Computed values

Calculations on the (100) surface of VRh2 in Pnma (10.3 Å film) with r²SCAN yield a mean distance to the nearest neighbour of 2.467 Å, a distance between the film's outermost nuclei of 9.617 Å and a shortest distance between two atoms of 2.344 Å.
With r²SCAN, we obtain for Ca₂Zn₃GaGe₄ in P4̄m2 a density of states within about 0.4 eV of the Fermi level of 0.197 states/eV per atom.
With HSE06, we obtain for a neutral aluminum-on-indium antisite (site 1 of 2) in Sc₄In₂AlN₇ in Imm2 (28-atom cell, from the pure elements) (remark: doubtful: it includes the strain energy of another functional's geometry) a formation energy of -2.80 eV.
Calculations on Co₂Al₅ in P6₃/mmc with GGA-PBEsol yield a formation energy of -0.47 eV per atom. As measured, it has a formation enthalpy of -70 kcal/mol, or -0.434 eV/atom (hexagonal).
With r²SCAN, we obtain for a neutral barium self-interstitial in BaTi₄S₈ in R3̄m (26-atom cell) a largest shift of a host atom of 2.071 Å.
Calculations on a neutral calcium self-interstitial in Ca₂Pt₄Zn₃Ga in P4̄m2 (30-atom cell) with HSE06 yield a density of states within about 0.4 eV of the Fermi level of 0.275 states/eV per atom.
With rVV10, we obtain for a sheet of Ge₂ZrF₈ in C2/m (3 layers) a cleavage energy of 0.29 J/m².
Calculations on the (101̄0) surface of V₂W₇ in P3̄m1 (11.4 Å film) with HSE06 (remark: doubtful: it includes the strain energy of another functional's geometry) yield a surface energy of 3.85 J/m².
Calculations on Hf4ZrSSe9 in Cm with HSE06+D3(BJ) yield a calculated band gap of 1.12 eV.
With HSE06, we obtain for tantalum disilicide in I4/mmm a volume of 14.5 Å³ per atom. Measurements on TaSi2 (P6422) find a volume of 14.47 Å³/atom (diffraction).
With GGA-PBEsol, we obtain for the (0001) surface of FeCo₄ in R3̄m (8.0 Å film) a surface energy of 2.90 J/m².
Calculations on the (010) surface of Sr5CaO6 in C2/m (5.4 Å film) with HSE06 yield a mean distance to the nearest neighbour of 2.437 Å, a distance between the film's outermost nuclei of 3.408 Å and a shortest distance between two atoms of 2.379 Å.
Calculations on a zirconium substitutional on niobium (site 1 of 2) in NbIr in Pmma (1 in 12) with HSEsol yield a density of states within about 0.4 eV of the Fermi level of 0.673 states/eV per atom.
With GGA-PBEsol, we obtain for In2AlBSb4 in Cm (remark: without LO-TO splitting) a highest zone-center phonon of 518 cm⁻¹.
Calculations on Cu₄TeSeS₂ in P1 with HSE12s yield a density of states within about 0.4 eV of the Fermi level of 0.079 states/eV per atom.
Calculations on the (11-20) surface of CsNaCd2Sb2 in P-3m1 (9.7 Å film) with r²SCAN+D3(BJ)-ATM yield a surface energy of 0.38 J/m².
With r²SCAN, we obtain for a molybdenum substitutional on scandium in cubic scandium(III) nitride (1 in 16) a lattice constant a of 4.475 Å, a mean distance from the doped site to its 6 nearest neighbours of 2.180 Å and a change in volume per atom of -1.536 %.
With r²SCAN, we obtain for the (0001) surface of Pt₃Al₂ in P6₃/mmc (6.5 Å film) a work function of 4.80 eV.
Calculations on a bismuth substitutional on germanium in ZnAl₂GeN₄ in I4̄2m (1 in 5) with r²SCAN yield a net spin moment of the cell of 1 μB and a largest spin moment on one atom of 0.184 μB.
Calculations on Au₂Zn₂In in I4/mmm with r²SCAN+D3(BJ)+SOC yield a density of states within about 0.2 eV of the Fermi level of 0.320 states/eV per atom.
Calculations on O substituting for N in Hf4BN2 in Cmcm (1 in 12) with HSE06 yield a density of states within about 0.4 eV of the Fermi level of 0.242 states/eV per atom.
Calculations on a neutral oxygen-site vacancy (next to 1 V) in Sr₄MoVO₈ in Cmmm (28-atom cell) with HSE06 yield a density of states within about 0.4 eV of the Fermi level of 0.044 states/eV per atom, a spin polarisation near the Fermi level of 91.84 %, a net spin moment of the cell of 6 μB and a largest spin moment on one atom of 1.505 μB.
Calculations on a neutral selenium-on-aluminum antisite in silver aluminium diselenide in R3̄m (28-atom cell, from the pure elements) with HSE06 (remark: doubtful: it includes the strain energy of another functional's geometry) yield a formation energy of 4.90 eV.
Calculations on a silver substitutional on gold in TiCo₄Au in F4̄3m (1 in 4) with GGA-PBEsol (remark: doubtful) yield a substitution energy of 0.60 eV.